When BaZr0.5Sn0.5O3 (alloy, Pm-3m) is measured, the band gap is 4.2 eV (UV-vis diffuse reflectance at room temperature). Calculations on Ba2ZrSnO6 in P4/mmm, no. 123 with HSE06@PBE yield a calculated band gap of 5.19 eV.
When Ba0.5Sr0.5TiO3 (alloy, Pm-3m) is measured, the band gap is 3.46 eV (film, optical absorption edge). With PBEsol, we obtain for ordered Ba0.5Sr0.5TiO3 in Fm-3m, no. 225 (uniaxial [111] strain of -4.5%, laterally clamped) a calculated band gap of 1.70 eV.
Calculations on Sn2CO2 in I-4m2 with HSE06@PBE yield a calculated band gap of 1.25 eV.
With HSE03, we obtain for ordered Mg0.25Zn0.75Se0.25Te0.75 in P3m1, no. 156 (at 3 gigapascals) a calculated band gap of 1.40 eV.
With PBE, we obtain for IrRh2 in P-3m1, no. 164 ((0001) plane strained biaxially by -2.4%, remaining dimensions unchanged) a calculated band gap of 0.00 eV.
Calculations on In2AlAs3 in P3m1, no. 156 with r2SCAN yield a calculated band gap of 0.69 eV.
With optB88-vdW, we obtain for NbMo2CN2 in P3m1, no. 156 (under +4.5% shear between [0001] and [11-20]) a calculated band gap of 0.00 eV.
With r2SCAN, we obtain for V3Mn in Cmmm, no. 65 (+2.4% [001] uniaxial strain) a calculated band gap of 0.00 eV.
Calculations on GaBP2 in R3m (-2% biaxial strain in the (0001) plane) with HSE06@PBE yield a calculated band gap of 0.84 eV.
As measured, unstrained SiO2 (P42/mnm) has an optical gap of 8.75 eV (single crystal, 290 K, optical absorption threshold). With LDA, we obtain for stishovite (SiO2) in P42/mnm (-3.6% uniaxial strain along [110], other dimensions held) a calculated band gap of 6.18 eV.
Calculations on BaSrHf2O6 in P4/mmm (-1.5% biaxial strain in the (001) plane) with HSE06@PBE yield a calculated band gap of 5.44 eV.
With optB88-vdW, we obtain for TaSi2C3 in Cm, no. 8 a calculated band gap of 0.00 eV.